Within PBE, the neutral W_Nb defect in tetragonal NbW2 intermetallic [I4/mmm] (27-atom cell, W-rich) is found to have a formation enthalpy of -0.13 eV.

The (100) surface of tetragonal ThSbTe [P4/nmm] (6.6 Å film) was studied in PBEsol, where its work function Φ equals 3.63 eV.

The (111) surface of bcc Ta (6.7 Å film) was studied in PBE, where its ⟨dNN⟩ equals 2.702 Å, its slab thickness d between the centres of the outermost atoms equals 5.101 Å and its separation of the closest pair of atoms equals 2.550 Å.

An isolated sheet of trigonal VSe2 (vanadium selenide) [P-3m1] (2 layers) was studied in PBE+D3(BJ), where its cleaving energy equals 0.62 J/m^2.

The Ga_V defect in trigonal TiVS4 (titanium vanadium sulfide) [P-3m1] (under -2.4% of biaxial strain in the (0001) plane, 1 in 4) was studied in PBE+D3(BJ) (remark: doubtful), where its M_tot per cell equals 0.797 Bohr magnetons.

hexagonal WMoSe2Te2 [P-6m2] was studied in LDA, where its E_f equals -0.40 eV per atom.

monoclinic MgVAsO6 [Cm] was studied in PBEsol, where its highest phonon frequency at q = 0 for the cell used in the calculation equals 979.9 cm^-1.

Within rev-vdW-DF2, Hg substituting for Ga (site 2 of 4) in Ga4AlAs5 [Cm] (1 in 12) is found to have a calculated occupied-unoccupied gap of 0.000 eV.

Within optB88-vdW, an isolated sheet of rhombohedral CrCl3 (1 layer) is found to have an electron affinity of 5.00 eV.

C substituting for N in ZrN [P63/mmc] (1 in 18) was studied in PBE, where its electronic density of states near the Fermi level (within about 0.4 eV) equals 0.277 states/eV per atom.

The (110) surface of tetragonal AgCuAl2 intermetallic [P4mm] (9.9 Å film) was studied in PBEsol, where its calculated bandgap energy equals 0.00 eV.

VMoCo2Si2 [P-4m2] was studied in PW91 (remark: doubtful), where its electronic density of states near the Fermi level (within about 0.4 eV) equals 0.734 states/eV per atom.

Within PBE, rock-salt InN [Fm-3m] is found to have a mean atomic volume of 13.0 Å³/atom. In experiments on InN (P63mc), the volume is 15.39 Å³/atom (diffraction).

A sheet of TaW2S6 was studied in PBEsol, where its work function Φ equals 5.79 eV.

A neutral Ge-on-Si antisite (site 7 of 13) in GeSi13 [R3m] (42-atom cell, Si-rich) was studied in PBE, where its formation enthalpy equals -0.02 eV.

The Mn_Ti defect in trigonal Ta2TiMoC2 (tantalum titanium molybdenum carbide) [P3m1] (1 in 4) was studied in r2SCAN, where its electronic density of states near the Fermi level (within about 0.4 eV) equals 0.402 states/eV per atom, its spin polarization near the Fermi level equals 6.77 %, its M_tot per cell equals 1.671 Bohr magnetons and its highest spin magnetic moment among all atomic sites equals 3.145 Bohr magnetons.